Calculated properties

With DFT-PBE, we obtain for Sr2HfTiO6 [Amm2] (-2% uniaxial strain along [010]) an energy relative to the unstrained cell of 3.902 meV/atom and a uniaxial stress, positive in tension of -4.505 GPa.
Experimentally, BaTiO3 (P4mm) has a = 3.992, c = 4.036 Å (tetragonal, bulk). With DFT-PBE, we obtain for tetragonal perovskite BaTiO₃ (remark: doubtful) a lattice constant c of 4.186 Å.
Calculations on Pb2ScTaS6 [C2/m] (+1% uniaxial strain along [100], other dimensions held) with DFT-PBE yield a hole mass (harmonic mean over directions) of 0.492 m_e, an energy relative to the unstrained cell of 0.771 meV/atom and a uniaxial stress, positive in tension of 1.167 GPa.
With DFT-PBEsol, we obtain for Mn₃OF₅ [P1̄] (+3% isotropic strain within the (001) plane) (remark: not the ground state) a net magnetic moment of 1.6 μB/atom.
Calculations on MgTe [F-43m] with PET-OMat-S (machine-learned potential) yield a bulk modulus of 30 GPa.
Calculations on Ti₄AlSi₃ [Pm] ((010)-plane biaxial strain: -2.4%, cell clamped out of plane) with DFT-PBEsol yield a density of states within about 0.2 eV of the Fermi level of 0.498 states/eV per atom, an energy relative to the unstrained cell of 19.41 meV/atom and a mean in-plane stress, positive in tension of -8.807 GPa.
Calculations on delafossite AgTaN₂ [R3̄m] with MACE-MPA-0+D3(BJ) (machine-learned potential) (remark: without LO-TO splitting) yield a highest zone-center phonon frequency of 646 cm-1.
With DFT (LDA), we obtain for Nb₂W₂Mo [Cm] (+3% isotropic strain within the (001) plane) a density of states within about 0.2 eV of the Fermi level of 0.551 states/eV per atom.
Calculations on BeZnSnGeP4 [I-4] with DFT-PBEsol yield a hole mass (harmonic mean over directions) of 0.218 m_e.
With DFT-PBE, we obtain for Mn₂NiZn [P4/mmm] (uniaxial strain ∥ [100]: +2%) a lattice constant c of 6.094 Å, a density of 7.365 g/cm³, a mean distance to the nearest neighbour of 2.555 Å, a shortest distance from Zn to its first shell of neighbours of 2.629 Å, a longest distance from Zn to its first shell of neighbours of 3.047 Å and a mean transverse strain of -0.878 %.
Calculations on Cu2CdSnTe4 [I-42m] with DFT-r2SCAN yield a calculated band gap of 0.2 eV.
When GaTe0.5Se0.5 (alloy, monoclinic, C2/m) is measured, the band gap is 1.8 eV (nanostructure, photoluminescence). Calculations on Ga2TeSe [P63mc] (-1.5% biaxial strain in the (0001) plane) with PBE0@PBE yield a calculated band gap of 1.7 eV.
In the lab, W (Im-3m) shows a C44 of 151.4 GPa (single crystal), a Poisson's ratio of 0.28 (polycrystal, 295 K), a longitudinal speed of sound of 5410 m/s (polycrystal, drawn), a transverse speed of sound of 2.909 km/s (cubic, 0 K) and a Debye temperature of 310 K (3-layer polytype, calorimetric, fitted where Cm = half of 3R). With DFT-PBE, we obtain for bcc W an elastic constant C44 of 142.9 GPa, a Poisson's ratio (Hill average) of 0.292, a longitudinal speed of sound in a polycrystal of 5.156 km/s, a transverse speed of sound in a polycrystal of 2.795 km/s and an elastic Debye temperature of 367.3 K.
Calculations on HfZrS₃Se [P3m1] (+1.2% isotropic strain within the (0001) plane) with PBE+D3(BJ) (remark: without LO-TO splitting) yield a highest zone-center phonon frequency of 323 cm-1.
With PET-OMat-S (machine-learned potential), we obtain for Nb₂MoRu₉ [P4/mmm] (-3% isotropic strain within the (110) plane) a volume of 14 Å³/atom.
Calculations on Ni₈GeSi₇ [R3] with DFT-PBEsol yield a calculated band gap of 0.0 eV.
Experiment gives LaScO3 (Pnma) a volume of 13.31 Å³/atom (diffraction). Calculations on orthorhombic LaScO₃ [Pnma] with MACE-MPA-0 (machine-learned potential) yield a volume of 14 Å³/atom.
Measurements on NiSi (Pnma) find a volume of 12.09 Å³/atom (diffraction). With PET-MAD-S 1.6 (machine-learned potential), we obtain for NiSi [P4/mmm] a volume of 11 Å³/atom.
With DFT-PBE, we obtain for PrCr4Al8 [I4/mmm] a volume of 16 Å³/atom.
Calculations on LiSbBr₄ [R3̄m] with rVV10 yield a volume of 28 Å³/atom.
With DFT (LDA), we obtain for GeSiS4 [P-4m2] (remark: doubtful) a hole mass (harmonic mean over directions) of 0.957 m_e.
Experimentally, unstrained BN (hexagonal, P63/mmc) has a band gap of 6.0 eV. With HSE06@PBE, we obtain for h-BN [P63/mmc] (-0.5% biaxial strain in the (0001) plane) a calculated band gap of 4.9 eV.
In experiments on WMoS2Se2 (alloy, P63/mmc), the optical gap is 1.74 eV (nanostructure, UV-Vis absorbance). With HSE06@PBE, we obtain for WMoS₂Se₂ [P3m1] (-1% isotropic strain within the (0001) plane) a calculated smallest direct gap of 1.803 eV.
Calculations on Pb₃ZrPtS₇ [I4mm] with DFT-PBE yield a volume of 25 Å³/atom.